Simulation summary

Task: estimate the PBEsol result for germanium monotelluride [P6_3/mmc].
Answer: energy of formation -0.03 eV per atom
Experiment gives GeTe (R3m) a formation enthalpy of -49.5 kJ/mol (powder, 298 K).